marcasite-type chromium diantimonide
functional: MS2
spin moment per Cr atom: 2.56 Bohr magnetons
experiment: ordered moment = 1.94 μB (marcasite, for Cr, neutron diffraction)